Q: What does r²SCAN give for CaSnF6 [P312] (at 8 GPa)?
A: The a-axis length is 4.843 angstrom, the lattice constant c is 5.096 angstrom, the calculated density is 4.376 g cm⁻³, the mean nearest-neighbour (NN) spacing is 1.984 angstrom, the min. F–1NN distance is 1.954 angstrom and the largest F–ligand distance in the first coordination shell is 1.954 angstrom.

Task: estimate the r²SCAN result for Si-III ((111)-plane biaxial strain: -1%).
Answer: a-axis length 6.610 angstrom, calculated density 2.584 g cm⁻³, mean nearest-neighbour (NN) spacing 2.311 angstrom, min. Si–1NN distance 2.310 angstrom, largest Si–ligand distance in the first coordination shell 2.385 angstrom and relative change in the (111) interplanar spacing 0.451 %
Experimentally, Si (Si-III (gamma), cubic, Ia-3) has a density of 2.559 g/cm³ (metastable, after pressure release). Experimentally, unstrained Si (bc8, Ia-3) has a = 6.636 Å.

Q: What does r²SCAN give for Co1 Ge1 Mn2 [F4̄3m]?
A: The a-axis length is 5.951 angstrom, the calculated density is 7.610 g cm⁻³, the mean nearest-neighbour (NN) spacing is 2.577 angstrom, the min. Mn–1NN distance is 2.577 angstrom and the largest Mn–ligand distance in the first coordination shell is 2.577 angstrom.
Experiment gives it a = 5.8 Å (polycrystal, powder XRD).

Task: estimate the r²SCAN result for B2 Fe2 In1 [Cmmm].
Answer: a-axis length 2.939 angstrom, b-axis length 12.27 angstrom, lattice constant c 2.885 angstrom, calculated density 7.920 g cm⁻³ and mean nearest-neighbour (NN) spacing 2.066 angstrom

Q: What does HSE give for Cs1 F4 Tl1 Zn1 [I4mm]?
A: The a-axis length is 4.224 angstrom, the lattice constant c is 14.83 angstrom, the calculated density is 6.006 g cm⁻³ and the mean nearest-neighbour (NN) spacing is 2.278 angstrom.

Task: estimate the r²SCAN result for zinc-blende Sn₀.₅Ge₀.₅ (at a pressure of 0.5 GPa).
Answer: a-axis length 6.109 angstrom, calculated density 5.574 g cm⁻³, mean nearest-neighbour (NN) spacing 2.645 angstrom, min. Sn–1NN distance 2.645 angstrom, largest Sn–ligand distance in the first coordination shell 2.645 angstrom and ΔV/V -0.880 %

Task: estimate the r²SCAN result for In1 Sc1 Zr1 [I4mm].
Answer: a-axis length 3.358 angstrom, lattice constant c 12.18 angstrom, calculated density 6.068 g cm⁻³ and mean nearest-neighbour (NN) spacing 3.109 angstrom

Q: What does HSE give for 6H-SiC [P6₃mc]?
A: The a-axis length is 3.074 angstrom, the lattice constant c is 15.08 angstrom, the calculated density is 3.238 g cm⁻³ and the mean nearest-neighbour (NN) spacing is 1.882 angstrom.
Experimentally, SiC (P63mc) has a = 3.081, c = 15.1 Å (hexagonal, long-period hexagonal polytype, not 2H wurtzite) and a density of 3210 kg/m³ (6H, 300 K).

Q: What does r²SCAN give for Ir1 Rh2 Si2 [C2/m]?
A: The a-axis length is 6.848 angstrom, the b-axis length is 3.959 angstrom, the lattice constant c is 5.132 angstrom, the calculated density is 10.84 g cm⁻³, the mean nearest-neighbour (NN) spacing is 2.402 angstrom and the mean Ir–neighbor distance (11 nearest neighbors) is 2.662 angstrom.

Q: What does r²SCAN give for rutile MoO₂?
A: The a-axis length is 4.635 angstrom, the lattice constant c is 3.188 angstrom, the calculated density is 6.204 g cm⁻³ and the mean nearest-neighbour (NN) spacing is 1.998 angstrom.
Experimentally, it has a = 4.847, c = 2.814 Å (diffraction). Experimentally, MoO2 (monoclinic, P21/c) has a density of 6.44 g/cm³.

Task: estimate the r²SCAN result for Ag1 Cu3 Nb6 [Amm2] ((010)-plane biaxial strain: -1.5%).
Answer: a-axis length 4.619 angstrom, b-axis length 4.749 angstrom, lattice constant c 14.49 angstrom, calculated density 8.943 g cm⁻³, mean nearest-neighbour (NN) spacing 2.695 angstrom and min. Ag–1NN distance 2.623 angstrom

Q: What does GGA-PBEsol give for Cs1 Nd1 S2 [P6₃/mmc] (at a pressure of 1 GPa)?
A: The a-axis length is 4.126 angstrom, the lattice constant c is 15.68 angstrom, the calculated density is 4.901 g cm⁻³, the mean nearest-neighbour (NN) spacing is 2.952 angstrom, the min. S–1NN distance is 2.795 angstrom and the largest S–ligand distance in the first coordination shell is 2.795 angstrom.
In experiments on Cs1 Nd1 S2 (P63/mmc) at ambient pressure, a = 4.205 Å.

Q: What does r²SCAN give for ordered Ba₀.₅Sr₀.₂₅Ca₀.₂₅CO₃ [Pm]?
A: The a-axis length is 6.642 angstrom, the b-axis length is 5.277 angstrom, the lattice constant c is 8.268 angstrom, the calculated density is 3.815 g cm⁻³, the mean nearest-neighbour (NN) spacing is 1.540 angstrom and the cell angle beta (conventional cell) is 105.2 degrees.

Task: estimate the GGA-PBEsol result for ordered Ba₀.₁₂₅Sr₀.₈₇₅Si₂ [Pm].
Answer: a-axis length 8.544 angstrom, b-axis length 6.399 angstrom, lattice constant c 10.98 angstrom, calculated density 3.319 g cm⁻³, mean nearest-neighbour (NN) spacing 2.673 angstrom and cell angle beta (conventional cell) 90.16 degrees

Q: What does r²SCAN give for Mo2 Ta1 [P4/mmm]?
A: The a-axis length is 3.193 angstrom, the lattice constant c is 9.595 angstrom, the calculated density is 12.66 g cm⁻³ and the mean nearest-neighbour (NN) spacing is 2.754 angstrom.

Task: estimate the HSE result for Sr2IrH5 [I4mm] (+1.2% uniaxial strain along [001]).
Answer: a-axis length 5.315 angstrom, lattice constant c 7.932 angstrom, calculated density 5.520 g cm⁻³, mean nearest-neighbour (NN) spacing 1.935 angstrom, min. Ir–1NN distance 1.680 angstrom and largest Ir–ligand distance in the first coordination shell 1.757 angstrom
Experimentally, unstrained Sr2IrH5 (fluorite-type metal lattice, Fm-3m) has a density of 5.46 g/cm³.